We ran GGA-PBE on Li2MgSn (#225) and found that its E_f is -0.34 eV per atom.
When TlLuHgSe3 (#63) is calculated with rev-vdW-DF2, the E_f is -0.89 eV per atom.
We ran r²SCAN on ScTaO4 (Pnc2) (no spin) and found that its E_f is -3.47 eV per atom.
We ran r2SCAN+D4 on MoTe2 (#157) and found that its E_f is -0.22 eV per atom. Measurements on MoTe2 (P21/m) find a formation enthalpy of -84 kJ/mol (powder, 298.15 K, quoted from O'Hare and Hope).
We ran r²SCAN on HfPd6Tl (#187) and found that its E_f is -0.51 eV per atom.
When ReRuB4 (P-6m2) is calculated with r²SCAN, the E_f is -0.40 eV per atom.
When KBaSb (#62) is calculated with r²SCAN, the E_f is -0.98 eV per atom.
When CoFe8Ga3O16 (#1) is calculated with r2SCAN+U, the E_f is -1.75 eV per atom.
We ran GGA-PBE on Nd2TeS2 (#164) and found that its E_f is -1.88 eV per atom.
When LaErO3 (#62) is calculated with GGA-PBE, the E_f is -3.49 eV per atom.
We ran HSE on Hf4Ta2O13 (P-1) and found that its E_f is -3.36 eV per atom.
We ran r2SCAN+rVV10 on CsFeCu3As2 (Pnma) and found that its E_f is -0.21 eV per atom.
When Al2SiCN2 (P3m1) is calculated with r²SCAN, the E_f is -1.17 eV per atom.
We ran r2SCAN+U on Li2Co2(PO4)(P2O7) (#1) and found that its E_f is -2.20 eV per atom.
When Sr2TaO3(BO3) (#4) is calculated with r²SCAN, the E_f is -3.19 eV per atom.
We ran r2SCAN+U+rVV10 on PbMn2O4 (#40) and found that its E_f is -1.76 eV per atom.
We ran r2SCAN+rVV10 on MnCrSe2Br (Pnma) and found that its E_f is -0.95 eV per atom.
We ran r2SCAN+rVV10 on Cs2MnBr4 (Pnma) and found that its E_f is -1.73 eV per atom.
We ran HSE on LuBiF6 (P-6) and found that its E_f is -3.31 eV per atom.
We ran HSEsol on BaSe (Pm-3m) and found that its E_f is -2.15 eV per atom. In the lab, BaSe (Fm-3m) shows a formation enthalpy of -378.7 kJ/mol (powder, 298.15 K, aqueous solution calorimetry).
When KAlS2 (#119) is calculated with r2SCANh, the E_f is -1.47 eV per atom.
When Li5Ru4Rh6Si5 (#139) is calculated with GGA-PBE, the E_f is -0.63 eV per atom.
We ran r2SCAN+rVV10 on ZnBe3Se4 (I-42m) and found that its E_f is -0.90 eV per atom.
We ran r2SCAN+rVV10 on RbAg2As (#141) and found that its E_f is -0.12 eV per atom.
We ran HSEsol on LiBaSb (#129) and found that its E_f is -1.12 eV per atom.
We ran r²SCAN on Gd4As3Te (#221) and found that its E_f is -1.69 eV per atom.
We ran r²SCAN on MgRh3H (#221) and found that its E_f is -0.24 eV per atom.
We ran r2SCAN+U on K4V2O7 (#12) and found that its E_f is -2.33 eV per atom.
When CsCrS2 (#166) is calculated with r²SCAN, the E_f is -1.17 eV per atom.
When TmMn4Ge2 (#166) is calculated with r²SCAN, the E_f is -0.39 eV per atom.
When CuMnF5 (P-1) is calculated with r2SCAN+U, the E_f is -2.33 eV per atom.
When Ba2Sn (#62) is calculated with GGA-PBE, the E_f is -0.62 eV per atom.